First-principles data

| crystal | space group | system | method | remark | result | experiment |
|---|---|---|---|---|---|---|
| tetragonal Pb2ZrTiO6 | P4mm | - | DFT-PBEsol | - | lattice parameter along the a axis 5.634 Å; lattice parameter c 4.265 Å | - |
| orthorhombic InGa5Al2P6Sb2 | Fmm2 | - | DFT (r2SCAN) | - | average distance from In to its 4 nearest neighbors 2.545 Å | - |
| monoclinic Hf2N2O | C2/m | neutral Hf vacancy defect (next to 4 N and 2 O), cell size N_atoms = 30 | HSE06@PBE | - | calculated maximum gap around the Fermi energy 1.714 eV; calculated occupied-unoccupied gap 1.348 eV | - |
| La-123 (Ba2LaCu3O7) | - | - | PBE+rVV10L | doubtful | density of states N(E) averaged over approximately EF ± 0.4 eV 0.375 states/eV per atom | - |
| tetragonal ScAl3 | P4/mmm | ε_biaxial = -1.5%, strain plane (001) | DFT (LDA) | - | density of states N(E) averaged over approximately EF ± 0.4 eV 0.310 states/eV per atom | - |
| In2S3 | P61 | Al substituting for In (5-fold site), 1 in 12 | DFT (LDA) | doubtful: it includes the strain energy of another functional's geometry | substitution energy E_sub -1.19 eV | - |
| WMoGe4 | Cmme | - | MACE-MPA-0 (machine-learned potential) | - | volume per atom 15.6 Å^3/atom | - |
| AlN | - | (11-20) surface plane, slab thickness = 9.3 Å | DFT (LDA) | - | electron affinity χ 2.98 eV | AlN (P63mc): electron affinity 1.9 eV |
| triclinic ordered In0.2Al0.8Sb | P1 | neutral Al vacancy defect (site 3 of 4), cell size N_atoms = 30 | AM05 | doubtful | total spin moment per cell 0.911 μB | - |
| rutile-type IrO2 | - | neutral O self-interstitial, supercell size: 24 atoms, chemical potential limit: O-rich | optB88-vdW | - | ΔEf 2.94 eV | - |
| trigonal PtS2 | P-3m1 | 2D slab, 1 monolayer | PBE+D3(BJ) | doubtful | harmonic average of the effective mass of holes over crystal directions 1.835 m0 | - |
| tetragonal Bi2ScAlO6 | I4/m | - | DFT-PBEsol | - | electron band mass 0.27 m0 | - |
| TiAu | - | film with its surfaces parallel to the (110) planes, t ≈ 7 Å, outermost Au atoms replaced with Cu | DFT (LDA) | - | net magnetic moment μ 0.29 μ_B/atom | - |
| SiO2 | - | film with its surfaces parallel to the (100) planes, approximately 8 Å thick | PBE+D3(BJ) | - | calculated smallest valence-to-conduction band gap at the same k-point 4.600 eV | - |
| Zn2SeO | Cmmm | - | SevenNet-l3i5 (machine-learned potential) | - | volume per atom 18.2 Å^3/atom | - |
| HfTaSe2Te2 | Pm | sheet, 2 layers | rev-vdW-DF2 | - | density of states N(E) averaged over approximately EF ± 0.2 eV 0.500 states/eV per atom | - |
| C11b WSi2 | - | Cr replacing W, 1/9 substitution | DFT-PBEsol | - | substitution energy E_sub 0.17 eV | - |
| hcp Ti | - | Mg on a lattice site, Mg doping level: 6.25% | WC | - | density of states N(E) averaged over approximately EF ± 0.4 eV 1.263 states/eV per atom | - |
| tetragonal Ba4Zr2SnPbO12 | I4/mmm | - | LAK | doubtful: it includes the strain energy of another functional's geometry | formation energy from the elements -2.94 eV per atom | - |
| monoclinic HfVO4 | P2_1/m | - | DFT-PBE | - | largest local magnetic moment (spin contribution) 0.722 μB | - |
| hexagonal InGaO3 | - | - | hybrid DFT (HSE06) | - | calculated smallest valence-to-conduction band gap at the same k-point 3.480 eV | InGaO3 (β-Ga2O3 type, C2/m): band gap 3.3 eV (approximate) |
| orthorhombic TaTiO4 | Cmmm | (010) surface plane, slab thickness = 13.6 Å | DFT (LDA) | doubtful: it includes the strain energy of another functional's geometry | surface energy γ 0.85 J/m2 | - |
| cubic Na2PtH6 | Fm-3m | (110) surface plane, slab thickness = 10.2 Å | DFT (LDA) | doubtful: it includes the strain energy of another functional's geometry | surface energy γ 0.34 J/m2 | - |
| hexagonal TaWS4 | P-6m2 | P replacing S (next to 3 Ta), biaxial ε∥ = +1% on (0001), 25% P | DFT (LDA) | doubtful: the average over energy may be far from the value at the Fermi level itself, and can even change the other way | density of states N(E) averaged over approximately EF ± 0.4 eV 0.405 states/eV per atom | - |
| monoclinic Au2Cu3 | C2/m | - | DFT-PBEsol | - | volume per atom 13.9 Å^3/atom | - |
| monoclinic Cs2H4AsPO8 | Pm | - | r²SCAN+D3(BJ) | doubtful: it includes the strain energy of another functional's geometry | formation energy from the elements -1.73 eV per atom | - |
| rutile SnO2 | P4_2/mnm | - | DFT-PBEsol | - | volume per atom 12.1 Å^3/atom | volume 11.92 Å³/atom (diffraction) |
| trigonal Mn2NiO3 | P-3m1 | neutral Mn-on-Ni antisite, cell size N_atoms = 48 | r²SCAN+rVV10 | - | total spin moment per cell 3 μB; largest local magnetic moment (spin contribution) 4.144 μB | - |
| cubic W3Ni | Pm-3m | - | optB88-vdW | - | calculated band-gap energy 0.00 eV | - |
| tetragonal SnO | - | - | rev-vdW-DF2 | - | calculated band-gap energy 0.00 eV | band gap 0.7 eV |
| CoPdSi2 | P21 | - | PET-OMat-S (machine-learned potential) | - | volume per atom 12.6 Å^3/atom | - |
| rock salt TaC | - | Nb replacing Ta, 1/16 substitution | DFT-PBEsol | - | density of states N(E) averaged over approximately EF ± 0.4 eV 0.311 states/eV per atom | - |